- YLiO2 (space group P63/mmc): MACE-MPA-0 (machine-learned potential) elastic modulus C44 2.45 GPa, VRH Poisson's ratio 0.385
- Na2Se4SiZn (space group I-42m), cell parameters taken from Na2CdSiSe4: WC calculated minimum direct band gap 1.203 eV
- Cd2InSc3 (space group P4/mmm), under biaxial strain of +2.4% in the (100) plane: GGA-PBEsol electronic density of states near the Fermi level (within about 0.2 eV) 1.006 states/eV per atom, strain energy per atom 4.060 meV atom⁻¹, ⟨σ∥⟩ (tension positive) 1.501 GPa
- Hf2Zr2NbS10 (space group P3m1), +0.5% biaxial strain in the (0001) plane: MGGAC calculated band gap Eg 0.00 eV
- AlAs3In2 (space group I4/mmm): HSE formation energy -0.11 eV per atom
- Al3Ti (space group Fm-3m): GGA-PBEsol reflectance at 589 nm 73.10 %, refractive index at 589 nm 1.732, absorption index k at 589 nm 4.276, refractive index at 193 nm 0.479, absorption index k at 193 nm 2.625
- FeV (space group P4/mmm): GGA-PBEsol electronic density of states near the Fermi level (within about 0.2 eV) 1.059 states/eV per atom, average electron speed at the Fermi level 3.747 10⁵ m/s, spin polarisation near the Fermi level -13.28 %, largest atomic spin magnetic moment 1.746 μB [experimental value: FeV (CsCl type, ordered, Pm-3m): ordered moment = 1.14 μB (for Fe, approximate, derived from sublattice moments of 80% ordered sample)]
- C6H6Cl2N2O (space group P-1): HSE06+D3 calculated minimum direct band gap 4.380 eV
- CoFeIn (space group P3m1): PET-OMat-S (machine-learned potential) mean atomic volume 14.1 Å^3/atom
- Heusler MnCo2Si (space group Fm-3m), +0.8% biaxial strain in the (001) plane: GGA-PBEsol net magnetization 1.25 μ_B/atom [experimental value: unstrained MnCo2Si (Heusler L2_1, Fm-3m): saturation moment per atom = 1.25 μB (low temperature magnetometry)]
- Ni3O7Zn (space group R-3), under biaxial strain of -1% in the (0001) plane: PET-MAD-S 1.6 (machine-learned potential) strain energy per atom 2.192 meV atom⁻¹, ⟨σ∥⟩ (tension positive) -3.550 GPa
- C4H21NO6 (space group P21/m): r2SCAN+D3(BJ) (remark: doubtful) mh* (harmonic average over directions) 4.812 m_e